When C₉H₆FNO₃Se in P1̄, triclinic is calculated with HSE06+D3, the calculated lowest direct bandgap is 4.007 eV.
We ran evGW@r²SCAN on C3H12AlN in R3m and found that its calculated lowest direct bandgap is 10.07 eV.
We ran PBEsol on Ge7Si in P-4m2 and found that its calculated lowest direct bandgap is 0.331 eV.
We ran RS-DDH on ZnK₂Rb₂P₂ in R3̄m, rhombohedral (uniaxially strained by +2.4% along [11̄00]) and found that its calculated lowest direct bandgap is 2.018 eV.
We ran HISS on monoclinic barium bismuthate in C2/m, monoclinic (at 3 GPa) and found that its calculated lowest direct bandgap is 2.696 eV.
When cadmium metastannate in R3̄c, rhombohedral is calculated with HSE06, the calculated lowest direct bandgap is 2.465 eV and the median optical excitation energy is 9.876 eV. In experiments on CdSnO3 (Pnma), the band gap is 3.0 eV (powder).
When ordered In₂Si₀.₅Ge₀.₅S₅ in P1, triclinic is calculated with PBEsol, the calculated lowest direct bandgap is 1.614 eV.
We ran HSE06+D3 on Se2S in P21 (at 2 GPa) and found that its calculated lowest direct bandgap is 2.255 eV and its directional harmonic mean hole mass ⟨1/m_h*⟩⁻¹ is 0.998 m_e.
We ran HSE06 on Li3CrO3H3 in R3 (on the lattice of Li3MoO3H3) and found that its calculated lowest direct bandgap is 3.240 eV and its directional harmonic mean hole mass ⟨1/m_h*⟩⁻¹ is 3.300 m_e.
When C6H6S6 in P21/c (at 3 GPa) is calculated with rVV10, the calculated lowest direct bandgap is 2.042 eV.
We ran optB88-vdW on BiGaS in C2/m, monoclinic ((100) in-plane biaxial strain of +1%, no out-of-plane cell relaxation) and found that its calculated lowest direct bandgap is 0.242 eV.
When tetragonal scheelite BVO is calculated with HSE06, the calculated lowest direct bandgap is 3.348 eV and the median optical excitation energy is 6.966 eV.